Calculated properties

PBEsol run on InSbTe3, two-dimensional crystal (remark: doubtful) finished: E_vac − E_VBM = 4.84 eV
r2SCAN run on V5B2Si T2 phase, +2% [001] uniaxial strain, lateral dimensions fixed finished: mean nearest-neighbour (NN) spacing = 2.185 Å, min. V–1NN distance = 2.237 Å, maximum first-shell bond length around vanadium = 2.730 Å
PBE run on FeNiB2 in I-4m2 finished: DOS near EF (about ±0.2 eV) = 0.595 states/eV per atom, degree of spin polarisation around EF = -36.63 %, maximum local spin moment = 1.155 Bohr magnetons
PBEsol run on InGaPSb in P3m1, 3 GPa finished: relative volume variation = -4.538 %
PET-MAD-S 1.6 (machine-learned potential) run on LiYS2 in R-3m finished: bulk modulus B = 50 GPa
rev-vdW-DF2 run on H2S in P42nm finished: volume = 14.5 Å^3/atom [observed: H2S (P42): volume = 15.50 Å³/atom (diffraction)]
PBE run on Sr2TiRuO6 in I4/m (remark: doubtful) finished: ΔEf = -2.48 eV/atom
PET-MAD-S 1.6+D3(BJ) (machine-learned potential) run on In2Al2P3Sb in Amm2, Ima2 order finished: longitudinal sound speed in the polycrystalline material = 5.093 km/s, polycrystalline transverse sound velocity = 2.757 km/s, Debye temperature ΘD from the average sound velocity = 314.4 K
optB88-vdW run on BiPO2Se2 in Cmmm (remark: doubtful: it includes the strain energy of another functional's geometry) finished: ΔEf = -0.49 eV/atom
r2SCAN run on Ca6MnN5 in P63/mcm, FM ordering finished: magnetization M = 0.17 μ_B/atom
HSEsol run on BaCaHf2O6 in Pmm2 finished: calculated electronic band gap = 5.03 eV
HSE06 run on Sr2HfSnO6 in I4/m, under biaxial strain of -3% in the (001) plane finished: calculated direct gap Eg,dir = 6.427 eV
HSE03 run on MnNiSe2 in P-3m1, at 2.5 GPa finished: maximum local spin moment = 4.155 Bohr magnetons
PBEsol run on Li2PdAl in F-43m finished: DOS near EF (about ±0.2 eV) = 0.365 states/eV per atom, avg. Fermi velocity vF = 8.567 10⁵ m/s, Drude plasma energy ħω_p averaged over directions = 7.439 eV, ρ0λ averaged over transport directions = 8.206 10⁻¹⁶ Ω m²
LDA run on WMo3Se3S3Te2 in Pm finished: calculated direct gap Eg,dir = 0.768 eV
PBEsol run on ordered HgSe0.5Te0.5 in R3m, 6 GPa finished: cell length a = 4.330 Å, length of lattice vector c = 21.23 Å, crystal density = 8.785 g/cc, mean nearest-neighbour (NN) spacing = 2.613 Å, min. Hg–1NN distance = 2.570 Å, maximum first-shell bond length around mercury = 2.729 Å
PBEsol run on ordered Mg0.5Cd0.5Br2, two-dimensional crystal finished: E_vac − E_VBM = 7.14 eV
PBEsol run on Ru8CuAl7 in I4/mmm, +1.5% biaxial (001) strain at constant perpendicular cell length finished: DOS near EF (about ±0.4 eV) = 0.867 states/eV per atom, strain energy = 8.754 meV per atom, average in-plane stress (tensile positive) = 6.930 GPa
PBE run on LaCuOTe in P4/nmm, applied [110]–[001] shear of +4.5% finished: mean nearest-neighbour (NN) spacing = 2.534 Å, min. Cu–1NN distance = 2.657 Å, maximum first-shell bond length around copper = 3.266 Å
LAK run on CaNbO2S in P4/mmm finished: DOS near EF (about ±0.2 eV) = 0.313 states/eV per atom
BLYP run on Au2CuIn3Sn6 in P3m1 (remark: doubtful: it includes the strain energy of another functional's geometry) finished: ΔEf = 0.19 eV/atom
PBE+D3(BJ) run on AgScO2 in P4/mmm (remark: doubtful) finished: DOS near EF (about ±0.2 eV) = 0.376 states/eV per atom
PBE run on NbRu in Cmmm finished: DOS near EF (about ±0.2 eV) = 1.200 states/eV per atom, avg. Fermi velocity vF = 4.580 10⁵ m/s
PBE run on SnSTe, two-dimensional crystal (remark: doubtful) finished: work function φ = 5.88 eV